{"formula": "gray antimony (Sb)", "case": "(11-20) surface plane, 10.9 Å thick film", "xc": "LDA", "remark": "doubtful: it includes the strain energy of another functional's geometry", "surface energy [J/m2]": 0.6}
{"formula": "LuScGeSiO7", "sg": "P1", "xc": "PBE", "remark": "doubtful: it includes the strain energy of another functional's geometry", "energy of mixing from Sc2GeSiO7 and Lu2GeSiO7 in the Cm structure [meV/atom]": -1.427}
{"formula": "GeSiO4(110)", "sg": "C222_1", "case": "15.0 Å thick film", "xc": "revTPSS", "remark": "doubtful: it includes the strain energy of another functional's geometry", "surface energy [J/m2]": 0.9}
{"formula": "Li2AgSn", "sg": "F-43m", "case": "Au replacing Ag, 1 out of 8", "xc": "r2SCAN", "density of states within about 0.4 eV of the Fermi level [states/eV per atom]": 0.250}
{"formula": "SnGe2", "sg": "P3m1", "case": "neutral H interstitial, 24-atom cell, Ge-rich", "xc": "PBE", "remark": "doubtful: it includes the strain energy of another functional's geometry", "defect formation energy [eV]": 1.4}
{"formula": "WMoS2Se2", "sg": "Pm", "case": "sheet, 1 layer", "xc": "PBE+D3(BJ)", "cleavage energy [J/m2]": 0.6}
{"formula": "CoNiSi2(010)", "sg": "Pmc2_1", "case": "17.3 Å thick film", "xc": "PBEsol", "density of states within about 0.2 eV of the Fermi level [states/eV per atom]": 0.423}
{"formula": "FeTeO4F", "sg": "C2/c", "xc": "PBE0", "remark": "not the ground state; doubtful: the step to a band edge, which was taken from another method's bands, may not hold here", "theoretical band gap [eV]": 3.8}
{"formula": "AlBP2", "sg": "C2/m", "case": "(100) surface, 5.9 Å film", "xc": "PBEsol", "work function [eV]": 4.9}
{"formula": "hexagonal CdTe(11-20)", "case": "9.2 Å thick film", "measured": "CdTe (F-43m): electron affinity = 4.28 eV (p-type)", "xc": "optB88-vdW", "electron affinity [eV]": 4.0}
{"formula": "Ge3Si3N8", "sg": "R3", "case": "neutral vacancy on the N sublattice (next to 2 Ge and 1 Si), supercell size: 28 atoms", "xc": "LDA", "remark": "doubtful", "net spin moment of the cell [μB]": 0.405, "largest spin moment on one atom [μB]": 0.052}
{"formula": "2H-ScCuO2", "measured": "ScCuO2 (3-layer polytype, R-3m): optical gap = 3.88 eV (powder, UV-vis absorption spectra)", "xc": "r2SCAN+D3(BJ)", "theoretical smallest direct gap [eV]": 2.572}
{"formula": "Pd", "sg": "I4/mmm", "case": "neutral single vacancy, referenced to the elemental phases, 27 atoms per supercell, biaxial ε∥ = +1% in (001)", "measured": "Pd (Fm-3m): vacancy formation energy = 1.85 eV (by positron annihilation)", "xc": "PET-OMAD-S (machine-learned potential)", "defect formation energy [eV]": 1.5}
{"formula": "w-BN", "sg": "P63mc", "case": "neutral N vacancy, 48-atom cell", "measured": "undoped BN (hexagonal, P63/mmc): band gap = 5.96 eV (quasi-direct)", "xc": "HSE06@PBE", "theoretical widest gap near the Fermi level [eV]": 3.635, "theoretical gap between filled and empty levels [eV]": 1.288, "net spin moment of the cell [μB]": 1, "largest spin moment on one atom [μB]": 0.154}
{"formula": "Sn2SSe3", "sg": "Cm", "case": "two-dimensional structure, layer count 3", "xc": "PBEsol+D3", "remark": "doubtful", "ionization energy [eV]": 6.0}
{"formula": "Cu2GeSe4", "sg": "I-42m", "case": "(101) surface, 4.8 Å film", "xc": "PBEsol", "surface energy [J/m2]": 0.4}
{"formula": "LuGa3(111)", "sg": "Pm-3m", "case": "4.9 Å thick film", "xc": "PBE", "mean distance to the nearest neighbour [Å]": 2.723, "distance between the film's outermost nuclei [Å]": 2.625, "shortest distance between two atoms [Å]": 2.677}
{"formula": "Ni2AuAg", "sg": "C2/m", "xc": "PBE", "lowest optical phonon at the zone centre (negative if imaginary) [cm⁻¹]": 103.3}
{"formula": "W2GeSi3", "case": "(010) slab, thickness ≈ 12 Å, indexed as {110} in the underlying tetragonal cell, Hf substituted for the outermost Ge", "xc": "PBE", "density of states within about 0.2 eV of the Fermi level [states/eV per atom]": 0.680}
{"formula": "Hf5C2N3(100)", "sg": "R-3m", "case": "8.3 Å thick film", "xc": "PBEsol", "remark": "doubtful: it includes the strain energy of another functional's geometry", "surface energy [J/m2]": 3.9}
{"formula": "NbOSe", "sg": "P6_3mc", "case": "two-dimensional structure, number of layers: 1", "xc": "PBE", "density of states within about 0.2 eV of the Fermi level [states/eV per atom]": 1.210}
{"formula": "Ruddlesden-Popper Ba2PbO4", "sg": "I4/mmm", "case": "(001) surface, 19.9 Å film", "xc": "PBE0@PBE", "theoretical smallest direct gap [eV]": 3.473}
{"formula": "BaSrF4(100)", "sg": "P4/nmm", "case": "6.3 Å thick film", "xc": "PBEsol", "ionization energy [eV]": 6.2}
{"formula": "Al3BAs4", "sg": "P3m1", "case": "C replacing As (site 4 of 4), 1 out of 16", "xc": "MACE-MPA-0 (machine-learned potential)", "substitution energy [eV]": 1.4}
{"formula": "alpha-Rh2As", "case": "neutral native Rh interstitial, As-rich environment, 24 atoms per supercell", "xc": "r2SCAN", "remark": "doubtful", "defect formation energy [eV]": 3.1}
{"formula": "MgZn3S2Se2(11-20)", "sg": "P3m1", "case": "10.0 Å thick film", "xc": "HSE06", "theoretical band gap [eV]": 3.2}
{"formula": "ZrO2", "sg": "P4_2/nmc", "case": "Sc replacing Zr, 1 out of 8", "xc": "PBE", "lattice constant a [Å]": 3.639, "lattice constant c [Å]": 5.228, "mean distance from the doped site to its 4 nearest neighbours [Å]": 2.100, "change in volume per atom [%]": -0.104}
{"formula": "W", "sg": "Pm-3n", "case": "(111) surface, 4.0 Å film", "measured": "W (bcc, Im-3m): work function = 4.47 eV (single crystal, (111) face, field emission retarding potential)", "xc": "PBEsol", "work function [eV]": 4.6}
{"formula": "PbCl2-type BaCl2", "measured": "a = 7.878, b = 4.731, c = 9.415 Å (diffraction, on the paper's own axes), density = 3.856 g/cm³ (listed as specific gravity)", "xc": "r2SCAN", "lattice constant a [Å]": 7.895, "lattice constant b [Å]": 4.745, "lattice constant c [Å]": 9.464, "density [g/cm³]": 3.901, "mean distance to the nearest neighbour [Å]": 3.126, "shortest distance between two atoms [Å]": 3.074}
{"formula": "BiSb5Se2Te7", "sg": "Cm", "case": "sheet, 2 layers", "xc": "r2SCAN+D3(BJ)", "remark": "doubtful", "ionization energy [eV]": 5.1}
{"formula": "HfSSe", "sg": "P2_1/m", "case": "two-dimensional structure, layer count 3", "xc": "r2SCAN+D3(BJ)", "mean distance to the nearest neighbour [Å]": 2.572, "height between the outermost atoms [Å]": 15.40, "mean spacing of the layers [Å]": 6.117}
{"formula": "Si3H", "case": "two-dimensional structure", "xc": "PBE", "electron affinity [eV]": 3.7}